- rocksalt yttrium phosphide: r2SCAN meta-GGA density ρ 4.341 g/cm^3, average nearest-neighbor distance ⟨dNN⟩ 2.841 Å, unit-cell parameter a 5.682 Å, average nearest-neighbor distance at the 6-coordinate P site 2.841 Å; vs measured: density = 4.32 g/cm³ (X-ray), a = 5.661 Å (X-ray diffraction)
- CaCl2 (Pnma): HSE06 hybrid DFT density ρ 2.015 g/cm^3, average nearest-neighbor distance ⟨dNN⟩ 2.753 Å, unit-cell parameter a 13.51 Å, lattice parameter b 4.151 Å, c lattice constant 6.523 Å, average nearest-neighbor distance at the 3-coordinate Cl site 2.755 Å; vs measured: CaCl2 (C35, Pnnm): density = 2.152 g/cm³
- NbBAsO (P4/nmm): r2SCAN meta-GGA density ρ 6.247 g/cm^3, average nearest-neighbor distance ⟨dNN⟩ 2.295 Å, unit-cell parameter a 3.308 Å, c lattice constant 9.459 Å, average nearest-neighbor distance at the 4-coordinate Nb site 2.115 Å
- Cd3BeSe4 (R3m, No. 160): HSE06 hybrid DFT density ρ 5.302 g/cm^3, average nearest-neighbor distance ⟨dNN⟩ 2.496 Å, unit-cell parameter a 4.160 Å, c lattice constant 41.50 Å, average nearest-neighbor distance at the 4-coordinate Be site 2.407 Å
- ScTiPbN (P-6m2): r2SCAN meta-GGA density ρ 8.047 g/cm^3, average nearest-neighbor distance ⟨dNN⟩ 2.386 Å, unit-cell parameter a 3.252 Å, c lattice constant 28.30 Å
- Fe2NiIrGe8 (Immm, No. 71): DFT (PBEsol) density ρ 7.547 g/cm^3, average nearest-neighbor distance ⟨dNN⟩ 2.304 Å, unit-cell parameter a 6.185 Å, lattice parameter b 8.189 Å, c lattice constant 8.199 Å, average nearest-neighbor distance at the 6-coordinate Ir site 2.416 Å
- C14H4Te12 (P-1, No. 2): r2SCAN+D3(BJ) density ρ 4.519 g/cm^3, average nearest-neighbor distance ⟨dNN⟩ 1.576 Å, unit-cell parameter a 6.867 Å, lattice parameter b 6.911 Å, c lattice constant 14.05 Å, average nearest-neighbor distance at the 2-coordinate Te site 2.107 Å
- Nb2Co2GaAs (I-42d, No. 122): HSE06 hybrid DFT density ρ 8.317 g/cm^3, average nearest-neighbor distance ⟨dNN⟩ 2.423 Å, unit-cell parameter a 5.630 Å, c lattice constant 11.29 Å, average nearest-neighbor distance at the 4-coordinate As site 2.402 Å
- Sr2PtCoSi2 (P-4m2, No. 115): DFT (PBEsol) density ρ 5.943 g/cm^3, average nearest-neighbor distance ⟨dNN⟩ 2.616 Å, unit-cell parameter a 3.927 Å, c lattice constant 8.795 Å, average nearest-neighbor distance at the 4-coordinate Pt site 2.362 Å
- Hg3Mg4S3Te4 (R3m, No. 160): r2SCAN meta-GGA density ρ 5.207 g/cm^3, average nearest-neighbor distance ⟨dNN⟩ 2.620 Å, unit-cell parameter a 4.374 Å, c lattice constant 75.37 Å, average nearest-neighbor distance at the 4-coordinate Mg site 2.656 Å
- Mn3Se4 (P63/m): DFT (PBEsol) density ρ 6.062 g/cm^3, average nearest-neighbor distance ⟨dNN⟩ 2.454 Å, unit-cell parameter a 9.272 Å, c lattice constant 3.537 Å, average nearest-neighbor distance at the 6-coordinate Mn site 2.478 Å
- NbZrVS6 (P3m1, No. 156): rev-vdW-DF2 density ρ 4.062 g/cm^3, average nearest-neighbor distance ⟨dNN⟩ 2.472 Å, unit-cell parameter a 3.428 Å, c lattice constant 17.16 Å, average nearest-neighbor distance at the 6-coordinate Nb site 2.492 Å
- HgSiCl6 (R-3, No. 148): HSE06 hybrid DFT density ρ 3.975 g/cm^3, average nearest-neighbor distance ⟨dNN⟩ 2.277 Å, unit-cell parameter a 6.182 Å, c lattice constant 16.71 Å, average nearest-neighbor distance at the 6-coordinate Hg site 2.719 Å
- Pb3Hg3S4Te2 (P3m1): r2SCAN meta-GGA density ρ 6.511 g/cm^3, average nearest-neighbor distance ⟨dNN⟩ 2.719 Å, unit-cell parameter a 4.487 Å, c lattice constant 23.51 Å, average nearest-neighbor distance at the 4-coordinate Pb site 2.914 Å
- Pt2In (P63/mmc, No. 194): r2SCAN meta-GGA density ρ 16.53 g/cm^3, average nearest-neighbor distance ⟨dNN⟩ 2.694 Å, unit-cell parameter a 4.548 Å, c lattice constant 5.664 Å, average nearest-neighbor distance at the 11-coordinate In site 2.858 Å
- K2H4CoS2O10 (P-1, No. 2): r2SCAN meta-GGA density ρ 2.784 g/cm^3, average nearest-neighbor distance ⟨dNN⟩ 1.485 Å, unit-cell parameter a 5.325 Å, lattice parameter b 6.479 Å, c lattice constant 7.243 Å, average nearest-neighbor distance at the 6-coordinate Co site 2.093 Å
- La2AsSb (P4/mmm): DFT (PBEsol) density ρ 6.328 g/cm^3, average nearest-neighbor distance ⟨dNN⟩ 3.145 Å
- Mg3GeZn3O7 (R3m): r2SCAN meta-GGA density ρ 4.348 g/cm^3, average nearest-neighbor distance ⟨dNN⟩ 1.984 Å, unit-cell parameter a 3.236 Å, c lattice constant 57.34 Å, average nearest-neighbor distance at the 4-coordinate Ge site 2.200 Å
- ordered PbS0.25Se0.25Te0.5 (P2/m, No. 10): HSE06 hybrid DFT density ρ 7.979 g/cm^3, average nearest-neighbor distance ⟨dNN⟩ 3.091 Å
- NaMnSb2 (P4/nmm, No. 129): r2SCAN meta-GGA density ρ 4.971 g/cm^3, average nearest-neighbor distance ⟨dNN⟩ 2.948 Å, unit-cell parameter a 4.238 Å, average nearest-neighbor distance at the 12-coordinate Na site 3.549 Å
- BaCu4Sb2 (R-3m, No. 166): r2SCAN meta-GGA density ρ 7.319 g/cm^3, average nearest-neighbor distance ⟨dNN⟩ 2.731 Å, unit-cell parameter a 4.377 Å, c lattice constant 26.05 Å, mean first-shell distance at the Cu site 2.697 Å
- IrHgTe4 (P2/m, No. 10): DFT (PBEsol) density ρ 9.450 g/cm^3, average nearest-neighbor distance ⟨dNN⟩ 2.686 Å, unit-cell parameter a 5.184 Å, lattice parameter b 4.073 Å, c lattice constant 7.528 Å, conventional unit-cell parameter β 92.96 deg
- TiCo5 (F-43m, No. 216), (001) plane strained biaxially by +2.25%: DFT (PBEsol) (remark: doubtful) density ρ 8.172 g/cm^3, average nearest-neighbor distance ⟨dNN⟩ 2.404 Å, minimum first-shell distance around Co 2.281 Å, distance from Co to its farthest first-shell neighbor 2.829 Å, strain perpendicular to the (001) plane -2.111 %
- Sn3PtNi12 (P4/mmm, No. 123): DFT (PBEsol) density ρ 10.66 g/cm^3, average nearest-neighbor distance ⟨dNN⟩ 2.571 Å, unit-cell parameter a 3.665 Å, c lattice constant 14.56 Å, average nearest-neighbor distance at the 12-coordinate Pt site 2.555 Å
- YCd3 (Cmcm, No. 63), under an applied pressure of 2 GPa: r2SCAN meta-GGA density ρ 7.418 g/cm^3, average nearest-neighbor distance ⟨dNN⟩ 2.979 Å, mean first-shell distance at the Cd site 3.120 Å
- ordered Y2S0.5Se2.5 (C2/m, No. 12): r2SCAN meta-GGA density ρ 4.593 g/cm^3, average nearest-neighbor distance ⟨dNN⟩ 2.784 Å, unit-cell parameter a 17.77 Å, lattice parameter b 4.071 Å, c lattice constant 8.143 Å, conventional unit-cell parameter β 106.1 deg
- HfNbIr6 (Fm-3m, No. 225): r2SCAN meta-GGA density ρ 19.61 g/cm^3, average nearest-neighbor distance ⟨dNN⟩ 2.773 Å, unit-cell parameter a 7.844 Å, average nearest-neighbor distance at the 12-coordinate Nb site 2.773 Å
- LuScSb (I4/mmm, No. 139): DFT (PBEsol) density ρ 7.962 g/cm^3, average nearest-neighbor distance ⟨dNN⟩ 3.011 Å, unit-cell parameter a 4.237 Å, c lattice constant 15.88 Å, average nearest-neighbor distance at the 5-coordinate Lu site 3.055 Å
- L12 Pt3In (Pm-3m, No. 221), +1.6% [110] uniaxial strain: r2SCAN meta-GGA density ρ 17.83 g/cm^3, average nearest-neighbor distance ⟨dNN⟩ 2.834 Å, minimum first-shell distance around Pt 2.834 Å, distance from Pt to its farthest first-shell neighbor 2.887 Å, average Poisson strain -0.560 %; vs measured: unstrained Pt3In (yixunite, Pm-3m): density = 18.33 g/cm³
- rocksalt scandium nitride: DFT (PBEsol) density ρ 4.377 g/cm^3, average nearest-neighbor distance ⟨dNN⟩ 2.236 Å, unit-cell parameter a 4.473 Å, average nearest-neighbor distance at the 6-coordinate Sc site 2.236 Å; vs measured: density = 4.2 g/cm³, a = 4.502 Å (rocksalt)
- YGa3N4 (Pmm2, No. 25): r2SCAN meta-GGA density ρ 5.697 g/cm^3, average nearest-neighbor distance ⟨dNN⟩ 1.992 Å, unit-cell parameter a 3.317 Å, lattice parameter b 6.793 Å, c lattice constant 4.580 Å, average nearest-neighbor distance at the 4-coordinate Y site 2.219 Å
- HfTaSi4C6 (Cm, No. 8): r2SCAN meta-GGA density ρ 6.394 g/cm^3, average nearest-neighbor distance ⟨dNN⟩ 1.925 Å, unit-cell parameter a 5.542 Å, lattice parameter b 9.782 Å, c lattice constant 5.536 Å, conventional unit-cell parameter β 109.8 deg